First-principles data

TlGaSSe in R3m | r2SCAN+D3(BJ) (remark: without LO-TO splitting) | top optical phonon 292 cm-1
Ag₃AsS₄ in I-42m | DFT (PBEsol) (remark: without LO-TO splitting) | top optical phonon 349 cm-1
Ru in Pm-3n | PET-OMat-S (machine-learned potential) (remark: without LO-TO splitting) | top optical phonon 306 cm-1
Zr₂Al in I4/mcm | HISS (remark: without LO-TO splitting) | top optical phonon 376 cm-1
Cu₃O in P-31m, pressure: 3 GPa | HISS (remark: without LO-TO splitting) | top optical phonon 475 cm-1
Al₅P₂As₂Sb in R3m, pressure: 6 GPa | DFT (r2SCAN) (remark: without LO-TO splitting) | top optical phonon 489 cm-1
HfPtPdCu in I-4m2, ε_biax = +0.8% in the (001) plane | hybrid DFT (HSE06) (remark: without LO-TO splitting) | top optical phonon 177 cm-1
zircon LuVO₄, ε_biax = +2.4% in the (001) plane | DFT (PBEsol) (remark: without LO-TO splitting) | top optical phonon 880 cm-1; vs experimental value: unstrained LuVO4 (I41/amd): highest zone-centre phonon 901 cm⁻¹ (Raman)